Computed values

monoclinic Ga₂Al₄P₅Se [Cm, no. 8], far configuration / MACE-MPA-0 (machine-learned potential) / binding energy E_b of the defect pair (negative for attraction) 0.158 eV
tetragonal Rb₂MgMnF₆ [P4/mmm, no. 123], neutral point defect Rbᵢ, cell size N_atoms = 30 / DFT-r2SCAN (remark: not the ground state) / total spin moment m_s of the cell 14 μB / largest local magnetic moment (spin contribution) 4.380 μB
cubic NaHgPbSb [F4̄3m, no. 216] / vdW-DF3-opt2 / formation energy from the elements -0.19 eV per atom
Sc6Ru5Ge [Immm], (001) surface, 13.5 Å film / DFT-PBEsol / electron work function 4.07 eV
orthorhombic Ca₅Ir₃S₄O₈ [Amm2, no. 38] / DFT-r2SCAN (remark: doubtful: the cells may be in different spin or electronic states, so their differences needn't come from the stated change) / average DOS within approximately ±0.4 eV of the Fermi level 0.469 states/eV per atom
cubic BaSrPt [F4̄3m, no. 216], point defect Cu_Pt, sublattice concentration 1/8 / DFT-PBEsol (remark: doubtful) / total spin moment m_s of the cell 0.457 μB / largest local magnetic moment (spin contribution) 0.018 μB
InGa3Sb4 [Pm], neutral Ga vacancy (site 2 of 3), 32-atom cell, from the pure elements / DFT-PBEsol / ΔE_f 2.02 eV
monoclinic Y₂Nb₁₆C₉ [C2/m, no. 12], pair in the middle configuration / DFT-HSE06 (remark: doubtful: it includes the strain energy of another functional's geometry) / binding energy E_b of the defect pair (negative for attraction) -0.164 eV
PtAuAg2 [R-3m] / r2SCAN+rVV10 (remark: doubtful: it includes the strain energy of another functional's geometry) / formation energy from the elements -0.06 eV per atom
Cd2P3I [C2/c], (010) surface, 13.9 Å film / DFT-HSE06 / computed band gap 0.89 eV [experiment: bulk Cd2P3I (C2/c): band gap 1.74 eV (powder)]
tetragonal HgPbTe₂ [P4/mmm, no. 123] / MS2 (remark: doubtful) / average DOS within approximately ±0.4 eV of the Fermi level 0.439 states/eV per atom
hexagonal Co₅Ge₃ (101̄1) surface [P6₃/mcm, no. 193], 7.4 Å thick layer / DFT-PBEsol / surface formation energy 1.92 J/m2